intermetallic Y5CoHg4 in P4/mmm, no. 123 by r2SCAN → V/N 24.3 Å3/atom
In3Ga5P6As2 in R3m, no. 160 by PET-OMAD-S (machine-learned potential) → V/N 22.7 Å3/atom
C12H12N2Te2 in P-1, at 2 GPa by rVV10 → V/N 10.1 Å3/atom [experiment: C12H12N2Te2 (P-1) at ambient pressure: volume = 11.63 Å³/atom (93 K, diffraction)]
zinc magnesium tungsten oxide Zn2MgWO6 in P21/c, no. 14 by PBEsol → V/N 10.3 Å3/atom
Al7PSb6 in I-4m2 by HSE06 → V/N 27.9 Å3/atom
intermetallic Cd5Al2 in C2/c, no. 15 by r2SCAN → V/N 20.8 Å3/atom
Ba2SnTe3 in C2/c, at 4.5 GPa by PET-MAD-S 1.6 (machine-learned potential) → V/N 36.0 Å3/atom
intermetallic Nb6MoCo in Pmmm, no. 47 by PBEsol → V/N 16.3 Å3/atom
intermetallic Nb5Mn4Rh in P4/mmm, no. 123 by PBEsol → V/N 14.2 Å3/atom
ZrSi5N8 in F-43m by SevenNet-0+D3(BJ) (machine-learned potential) → V/N 9.3 Å3/atom
zirconium hafnium aluminum nitride Zr4HfAlN6 in C2/m, no. 12, under biaxial strain of -1% in the (001) plane by HSE06 → V/N 12.6 Å3/atom
intermetallic Pt2Pd3Cu in P4/mmm, no. 123, +0.8% uniaxial deformation along [100] by PET-OMat-S (machine-learned potential) → V/N 14.8 Å3/atom
intermetallic WNi4 in I4/m, no. 87 by HSE06 → V/N 11.3 Å3/atom [experiment: volume = 11.67 Å³/atom (diffraction)]
intermetallic Sc2Ti2Ir3 in R-3m, no. 166 by r2SCAN → V/N 17.5 Å3/atom
ordered MnAl1.5Ga1.5 in C222, no. 21, under biaxial strain of +2.4% in the (001) plane by HSE06 (remark: doubtful) → V/N 16.7 Å3/atom
Cu2GeSe3 (copper germanium selenide) in Cmc21, no. 36, under biaxial strain of -1.5% in the (010) plane by PET-OMat-S (machine-learned potential) → V/N 21.9 Å3/atom [experiment: unstrained Cu2GeSe3 (Cc): volume = 21.48 Å³/atom (293 K, diffraction)]